G0W0 with the Bethe-Salpeter equation (from r2SCAN) run on O₄SbY (C2/c, #15) (remark: estimated for the indirect exciton, with the direct one at 4.43 eV) finished: theoretical optical gap E_opt from G_0W_0 plus the Bethe-Salpeter equation = 4.32 eV
G0W0 with the Bethe-Salpeter equation (from r2SCAN) run on orthorhombic MgSiN2 (Pna21) (remark: estimated for the indirect exciton, with the direct one at 6.37 eV) finished: theoretical optical gap E_opt from G_0W_0 plus the Bethe-Salpeter equation = 5.92 eV [experiment: band gap 5.6 eV (wurtzite-type superstructure, orthorhombic, powder, X-ray absorption and emission spectroscopy)]
G0W0 with the Wannier-Mott model (from r2SCAN) run on MoB2S4 (P3m1) (remark: estimated for the indirect exciton, with the direct one at 2.30 eV, and with the binding by the Wannier-Mott model) finished: theoretical optical gap E_opt from G_0W_0 plus the Bethe-Salpeter equation = 1.97 eV
G0W0 with the Bethe-Salpeter equation (from r2SCAN) run on F₂O₆S₄Te₂ (P1̄, #2) finished: theoretical optical gap E_opt from G_0W_0 plus the Bethe-Salpeter equation = 2.25 eV, lowest zero-momentum exciton energy EX (G0W0/BSE) = 2.25 eV, theoretical electron–hole binding energy counted in the optical gap E_opt = 0.90 eV
G0W0 with the Wannier-Mott model (from r2SCAN) run on Lu2ZnS4 (Fd-3m) (remark: with the binding by the Wannier-Mott model) finished: theoretical optical gap E_opt from G_0W_0 plus the Bethe-Salpeter equation = 2.09 eV [experiment: Lu2ZnS4 (olivine type, Pnma): band gap 3.7 eV]
G0W0 with the Bethe-Salpeter equation (from r2SCAN) run on BaO₇P₂Pd (C2/m, #12) finished: theoretical optical gap E_opt from G_0W_0 plus the Bethe-Salpeter equation = 1.60 eV, lowest zero-momentum exciton energy EX (G0W0/BSE) = 1.64 eV, theoretical electron–hole binding energy counted in the optical gap E_opt = 2.91 eV
G0W0 with the Bethe-Salpeter equation (from r2SCAN) run on ilmenite-type TiSnO3 (R-3) (remark: estimated for the indirect exciton, with the direct one at 3.03 eV) finished: theoretical optical gap E_opt from G_0W_0 plus the Bethe-Salpeter equation = 2.58 eV [experiment: band gap 1.82 eV (powder, diffuse reflectance)]
G0W0 with the Bethe-Salpeter equation (from r2SCAN) run on Cl₈GeNb (Cmmm, #65) finished: theoretical optical gap E_opt from G_0W_0 plus the Bethe-Salpeter equation = 1.18 eV, lowest zero-momentum exciton energy EX (G0W0/BSE) = 1.20 eV, binding energy of the lowest-lying singlet exciton with one-shot GW energies = 1.69 eV
G0W0 with the Wannier-Mott model (from r2SCAN) run on MgZn7Te8 (F-43m) (remark: with the binding by the Wannier-Mott model) finished: theoretical optical gap E_opt from G_0W_0 plus the Bethe-Salpeter equation = 2.59 eV
G0W0 with the Wannier-Mott model (from r2SCAN) run on NbO₁₁Ta₃Tl₂ (C2/c, #15) (remark: with the binding by the Wannier-Mott model) finished: theoretical optical gap E_opt from G_0W_0 plus the Bethe-Salpeter equation = 3.21 eV, lowest zero-momentum exciton energy EX (G0W0/BSE) = 3.26 eV